DFT results

## Ba3GeS5 [Pnma], lattice parameters and atomic positions from r2SCAN+rVV10
G0W0@PBE results
calculated minimum direct band gap: 3.67 eV
observed: band gap 3.0 eV (orthorhombic, single crystal)

## SrGa2O4 [P21/c]
HSE06+D3 results
calculated minimum direct band gap: 5.03 eV

## 2H-molybdenum diselenide
HSE06 results
calculated minimum direct band gap: 1.96 eV
observed: smallest direct gap 1.69 eV (2H, single crystal, 77 K, A exciton series limit, E perpendicular to c, exciton absorption series)

## monoclinic tungsten(VI) oxide [P2_1/c], at the r2SCAN geometry
G0W0@PBE results
calculated minimum direct band gap: 3.01 eV
observed: smallest direct gap 3.5 eV (direct optical gap, photoelectrochemical)

## tetragonal zirconium dioxide
HSEsol results
calculated minimum direct band gap: 5.80 eV
observed: ZrO2 (tetragonal, P42/nmc): smallest direct gap 5.87 eV (film, nanostructure, 5 nm layers in Al2O3 nanolaminate, Al2O3 absorption subtracted, optical transmission and reflection)

## RbPb2Br5 [I4/mcm]
MS2 results
calculated minimum direct band gap: 3.44 eV
observed: optical gap 3.51 eV (tetragonal layered, powder, optical absorption spectroscopy)

## gallium(III) nitride
MS2 results
calculated minimum direct band gap: 1.86 eV
observed: band gap 3.4 eV (bulk)

## Tl4Ta2S11 [P-1]
vdW-DF3-opt2 results
calculated minimum direct band gap: 1.39 eV

## RbCu2VS4 [Ama2]
PBE+U results
calculated minimum direct band gap: 1.30 eV
observed: band gap 1.45 eV (optical measurement)

## TlSe-type thallium indium diselenide
revTPSS results
calculated minimum direct band gap: 0.62 eV
observed: smallest direct gap 1.36 eV (TlSe type, single crystal, forbidden direct transition fit, optical absorption)

## Ag2MoI4O14 [C2/c], on the r2SCAN structure
DD-r²SCANH with spin-orbit coupling results
calculated minimum direct band gap: 3.89 eV

## InSb2S4Cl [C2/m], lattice parameters and atomic positions from r2SCAN+rVV10
DD-RSH-CAM with spin-orbit coupling results
calculated minimum direct band gap: 2.33 eV
observed: band gap 1.8 eV (UV-vis diffuse reflectance)

## strontium copper oxychloride [I4/mmm]
HSEsol results
calculated minimum direct band gap: 3.48 eV

## TlAsS2 [P21/c], on the r2SCAN+rVV10 structure
G0W0@PBE results
calculated minimum direct band gap: 2.50 eV
observed: band gap 1.8 eV (lorandite)

## KV2O4(IO3)3 [Ima2]
HSE06+D3 results
calculated minimum direct band gap: 2.74 eV

## Ba2B10O17 [P-1], on the r2SCAN structure
B3LYP results
remark: it relaxed far from the starting structure
calculated minimum direct band gap: 8.04 eV

## lanthanum copper oxyselenide [P4/nmm], at the r2SCAN geometry
DD-r²SCANH with spin-orbit coupling results
calculated minimum direct band gap: 2.80 eV
observed: band gap 2.8 eV (direct)

## KF [Fm-3m], on the r2SCAN structure
G0W0@r²SCAN results
calculated minimum direct band gap: 10.62 eV
observed: optical gap 9.8 eV (lowest absorption peak)

## rutile nickel(II) fluoride [P4_2/mnm]
r²SCAN+rVV10 results
calculated minimum direct band gap: 3.10 eV
observed: band gap 9.0 eV

## KEuGeS4 [P2_1]
HSE06 results
calculated minimum direct band gap: 1.01 eV
observed: band gap 1.71 eV (monoclinic)

## Ba2YInSe5 [Cmc2_1], lattice parameters and atomic positions from r2SCAN+rVV10
QSGW results
calculated minimum direct band gap: 2.96 eV
observed: band gap 2.31 eV (powder, diffuse reflectance)

## Tl3AsS4 [Pnma], lattice parameters and atomic positions from r2SCAN+rVV10
DD-r²SCANH with spin-orbit coupling results
calculated minimum direct band gap: 2.42 eV
observed: band gap 1.8 eV

## RbAuI3 [C2/m], lattice parameters and atomic positions from r2SCAN+rVV10
QSGW with the vertex results
calculated minimum direct band gap: 1.26 eV

## rock-salt lithium chloride [Fm-3m], at the r2SCAN geometry
TASK results
calculated minimum direct band gap: 9.64 eV
observed: optical gap 8.6 eV (lowest absorption peak)